Computed values

compound; symmetry; case; experiment; theory; remark; result
D019 Ni3Sn; -; Pb at the Sn position, 1 in every 6 substituted; -; DFT-PBEsol; -; ΔE_sub 1.34 eV
Mo1 Se1 Te1; Pm; two-dimensional crystal, 1L; -; DFT (LDA); doubtful: it includes the strain energy of another functional's geometry; formation energy per atom -0.35 eV atom⁻¹
H1 Na1 O1; -; two-dimensional crystal; -; DFT-PBEsol; -; "computed largest eigenvalue gap in the neighborhood of the Fermi level 3.601 eV; computed HOMO-LUMO energy gap ΔEHL 3.601 eV"
ilmenite-type LiNbO3; R-3; -; "a = 5.212, c = 14.356 Å (powder, Powder X-ray Rietveld refinement); LiNbO3 (R3c): density 4.64 g/cm³ (298 K)"; DFT-PBE; -; "theoretical density 4.291 g cm⁻³; mean NN distance 1.947 Å; cell parameter a 5.242 Å; c lattice constant 14.43 Å; average nearest-neighbor distance around Li (CN = 6) 2.223 Å"